crystal, symmetry, case, functional, theoretical VBM–CBM gap [eV], experimental value
ordered RuSn₀.₇₅Si₀.₂₅, #146, on the lattice of Ru4Ge3Si, GGA-PBE, 0.00, -
delafossite CuInO2, R-3m, -, GW (G0W0@PBE), 1.28, -
ordered NiSe₀.₂₅Te₀.₇₅, #164, P-3m1 order with 50% unlike pairs, optB86b-vdW, 0.00, -
B-Nb2O5, C2/c, -1% uniaxial strain along [010], GGA-PBE, 2.53, Nb2O5 (phase not stated): band gap 3.4 eV (n-type)
zinc-blende GaSb, -, -, r²SCAN, 0.38, "band gap 0.81 eV (zincblende, 4 K)"
MgZnSi2As4, I-4, "-3.6% uniaxial strain along [110], other dimensions held", GGA-PBEsol, 0.96, -
GaVO₄, #65, -, LDA, 0.38, -
2H-TaS₂, #194, -, vdW-DF-C09, 0.00, -